At the MACE-MPA-0 (machine-learned potential) level, AsBGaSb (R3m) shows a c44 of 2.92 GPa and a νH of 0.407.
According to PET-MAD-S 1.6 (machine-learned potential), TaSi3C2Ge2 (P3m1) has a c44 of 45.45 GPa, a νH of 0.308, a longitudinal sound velocity vl (polycrystalline) of 5.866 km s⁻¹, a polycrystalline shear wave velocity of 3.092 km s⁻¹ and an elastic-constant Debye temperature TD of 408.1 K.
At the PET-OMat-S (machine-learned potential) level, MnPtNi2 (R-3m) (remark: not the ground state) shows a c44 of 60.28 GPa, a νH of 0.303, a longitudinal sound velocity vl (polycrystalline) of 4.572 km s⁻¹, a polycrystalline shear wave velocity of 2.429 km s⁻¹ and an elastic-constant Debye temperature TD of 345.0 K.
At the PET-OMat-S (machine-learned potential) level, Co₆TaTi (P4/mmm) shows a c44 of 158.5 GPa, a νH of 0.283, a longitudinal sound velocity vl (polycrystalline) of 5.832 km s⁻¹, a polycrystalline shear wave velocity of 3.206 km s⁻¹ and an elastic-constant Debye temperature TD of 468.3 K.
At the PET-OMat-S+D3(BJ) (machine-learned potential) level, Ge₅HfN₈ (R3̄m) shows a c44 of 134.8 GPa.
At the DFT (PBE) level, InBP2 (P-4m2) shows a c44 of 67.46 GPa, a νH of 0.252, a hardness (Vickers, empirical estimate) of 8.310 GPa, a longitudinal sound velocity vl (polycrystalline) of 6.206 km s⁻¹, a polycrystalline shear wave velocity of 3.574 km s⁻¹ and an elastic-constant Debye temperature TD of 450.2 K.
At the SevenNet-0 (machine-learned potential) level, ordered W₀.₅Mo₀.₅N (P3̄m1) shows a c44 of 101.6 GPa.
At the DFT (PBEsol) level, zirconium silicon selenide (P4/nmm) shows a c44 of 89.35 GPa, a νH of 0.220, a longitudinal sound velocity vl (polycrystalline) of 6.120 km s⁻¹, a polycrystalline shear wave velocity of 3.669 km s⁻¹ and an elastic-constant Debye temperature TD of 461.0 K.
At the revPBE+D3(BJ) level, CdLi₃ (Fm3̄m) shows a c44 of 24.29 GPa and a νH of 0.326.
At the DFT (PBEsol) level, Pd (Fm-3m) shows a c44 of 77.40 GPa, a νH of 0.383, a longitudinal sound velocity vl (polycrystalline) of 4.785 km s⁻¹, a polycrystalline shear wave velocity of 2.087 km s⁻¹ and an elastic-constant Debye temperature TD of 287.2 K. In experiments on it, the C44 is 71.73 GPa (fcc, single crystal, 300 K, adiabatic), the Poisson's ratio is 0.375, the longitudinal speed of sound is 4.68 km/s (polycrystal), the transverse speed of sound is 1900 m/s (fcc) and the Debye temperature is 275 K (fcc, 298 K, calorimetric).
At the PET-MAD-S 1.6+D3(BJ) (machine-learned potential) level, ordered SnS₁.₇₅Se₀.₂₅ (P3m1) shows a c44 of 10.38 GPa and a νH of 0.263.
At the MACE-MPA-0 (machine-learned potential) level, ordered Ta₀.₅Nb₀.₅Ru (P4/mmm) shows a c44 of 42.52 GPa, a νH of 0.354, a longitudinal sound velocity vl (polycrystalline) of 4.873 km s⁻¹, a polycrystalline shear wave velocity of 2.317 km s⁻¹ and an elastic-constant Debye temperature TD of 306.5 K.
At the PET-OMat-S (machine-learned potential) level, SrTi2Si2 (P-3m1) shows a c44 of 28.70 GPa.
At the CHGNet 0.3.0 (machine-learned potential) level, MnO₆Sr₂V (P4/mmm) shows a c44 of 67.52 GPa, a νH of 0.301, a longitudinal sound velocity vl (polycrystalline) of 6.312 km s⁻¹, a polycrystalline shear wave velocity of 3.365 km s⁻¹ and an elastic-constant Debye temperature TD of 489.6 K.
According to PET-OMat-S (machine-learned potential), Sc3NTe3 (P-62m) has a c44 of 6.28 GPa.
According to PET-OMat-S (machine-learned potential), ordered LiTa₀.₅Nb₀.₅O₃ (R3̄) has a c44 of 113.5 GPa, a νH of 0.220, a longitudinal sound velocity vl (polycrystalline) of 6.779 km s⁻¹, a polycrystalline shear wave velocity of 4.063 km s⁻¹ and an elastic-constant Debye temperature TD of 602.5 K.